La3NbO7 in Cmcm by B3LYP => theoretical VBM–CBM gap 4.76 eV [experiment: La3NbO7 (phase not stated): band gap 3.9 eV (powder)]
millerite (nickel monosulfide) in #160 by LAK => theoretical VBM–CBM gap 0.00 eV [experiment: NiS (hexagonal NiAs-type, low-temperature phase, P63/mmc): band gap 0.15 eV (single crystal, optical reflectivity)]
intermetallic CaMgZn2Al in #119, (001) in-plane biaxial strain of -1.5% by SOGGA => theoretical VBM–CBM gap 0.00 eV
Li5PS in #123, ε_[001] = +1.6%, uniaxial by DSH => theoretical VBM–CBM gap 2.51 eV
Al2SiO5 in #63 by DD-PBE0 => theoretical VBM–CBM gap 9.34 eV [experiment: Al2SiO5 (Pnma): band gap 9.1 eV (single crystal, XPS valence edge plus core-level electron energy loss onset)]
In2Al3AsBi4 in #160 by HSE12s => theoretical VBM–CBM gap 0.00 eV
In2O3 in Pnnm by DSH => theoretical VBM–CBM gap 3.41 eV [experiment: In2O3 (Ia-3): optical gap 3.7 eV]
ordered Zn0.2Cd0.8Se in #160 by HSE06 => theoretical VBM–CBM gap 1.56 eV
intermetallic Ta2NbRu in #123, -2.25% biaxial strain parallel to (100), zero out-of-plane strain by HSE06 => theoretical VBM–CBM gap 0.00 eV
lithium niobate-type magnesium metatitanate, ε_[0001] = -1%, uniaxial by HLE17 => theoretical VBM–CBM gap 3.35 eV [experiment: unstrained MgTiO3 (geikielite, R-3): band gap 3.7 eV]
PtSn2S4Se2 in #12, +1% biaxial strain parallel to (100), zero out-of-plane strain by HSE06+D3(BJ) => theoretical VBM–CBM gap 1.15 eV
spinel ZnGa2O4 in Fd-3m, +3% uniaxial strain along [110] by mBJ => theoretical VBM–CBM gap 4.49 eV